First-principles data

We ran PBEsol on wurtzite indium monophosphide (space group P63mc) and found that its computed smallest direct gap is 0.657 eV. Measurements on InP (P63mc) find a band gap of 1.42 eV (nanostructure, 300 K, photoluminescence). We ran r2SCAN on BaPbHfZrO6 (space group Pmmm) (+2% uniaxial strain along [010]) (remark: doubtful) and found that its hole mass (harmonic mean over directions) is 1.563 m_e. When RbYF4 (space group R-3m) (in the KYF4 lattice) is calculated with PBEsol, the mean distance to the nearest neighbour is 2.274 Å and the mean distance from the Rb site to its 6 nearest neighbours is 2.655 Å. When cubic potassium metatantalate (R3c before relaxation) is calculated with r2SCAN, the formation energy is -3.0 eV per atom. In the lab, it shows a formation enthalpy of -1408 kJ/mol (perovskite, powder, calorimetry).